Computed values

* cubic strontium fluoride: r2SCAN volume per atom 16.2 A^3/atom; vs expt.: volume 15.54 Å³/atom (diffraction)